| formula | space group | case | theory | remark | result | experiment |
|---|---|---|---|---|---|---|
| tetragonal Ta5Ru3 intermetallic | No. 123 | - | GGA-PBEsol | doubtful: the average over energy may be far from the value at the Fermi level itself, and can even change the other way | density of states within about 0.2 eV of the Fermi level 1.070 states/eV per atom | - |
| rhombohedral AlGeSi6 | No. 146 | same cell size and shape as SnGeSi6 | GGA-PBEsol | - | density of states within about 0.2 eV of the Fermi level 0.273 states/eV per atom | - |
| orthorhombic Ca2Sn3 intermetallic | No. 71 | - | GGA-PBEsol | - | density of states within about 0.2 eV of the Fermi level 0.549 states/eV per atom; Drude plasma energy (mean over directions) 5.667 eV; resistivity times mean free path, ρλ (mean over directions) 13.59 10⁻¹⁶ Ω m² | - |
| tetragonal Ti5Pt3 intermetallic | No. 115 | - | rev-vdW-DF2 | - | density of states within about 0.2 eV of the Fermi level 0.764 states/eV per atom | - |
| CrPbS2 | R-3m | - | GGA-PBEsol | - | density of states within about 0.2 eV of the Fermi level 0.544 states/eV per atom; mean Fermi velocity 3.662 10⁵ m/s; spin polarisation near the Fermi level 80.30 %; shear modulus (Hill average) 17.22 GPa; Young's modulus (Hill average) 47.69 GPa; elastic constant C11 105.0 GPa | - |
| orthorhombic Ti2PdSi2 (titanium palladium silicide) | No. 71 | - | MS1 | - | density of states within about 0.2 eV of the Fermi level 0.690 states/eV per atom | - |
| cubic Si4C3Ge | No. 215 | ε_biax = -3% in the (001) plane | PBEsol+D3(BJ) | doubtful: the k-mesh, or the interpolation on it, may be too coarse | density of states within about 0.2 eV of the Fermi level 0.175 states/eV per atom | - |
| orthorhombic Zr2AuB2 (zirconium gold boride) | No. 65 | same cell size and shape as Ti2AuB2 | HISS | - | density of states within about 0.2 eV of the Fermi level 0.245 states/eV per atom | - |
| rhombohedral Pb3Si2 (lead silicide) | No. 166 | same cell size and shape as Sn3Si2 | GGA-PBEsol | - | density of states within about 0.2 eV of the Fermi level 0.138 states/eV per atom | - |
| YMn2Si2 | I4/mmm | on the lattice of ScMn2Si2 | r²SCAN | - | density of states within about 0.2 eV of the Fermi level 0.509 states/eV per atom; spin polarisation near the Fermi level -27.30 %; largest spin moment on one atom 2.286 μB | unstrained YMn2Si2 (I4/mmm): ordered moment 2.4 μB (for Mn, 80 K, neutron powder diffraction) |
| orthorhombic MoWB (molybdenum tungsten boride) | No. 63 | - | r²SCAN | - | density of states within about 0.2 eV of the Fermi level 0.384 states/eV per atom; resistivity times mean free path, ρλ (mean over directions) 10.60 10⁻¹⁶ Ω m² | - |
| B2 ruthenium monoaluminide | - | - | r²SCAN-L | - | density of states within about 0.2 eV of the Fermi level 0.812 states/eV per atom; mean Fermi velocity 5.437 10⁵ m/s | - |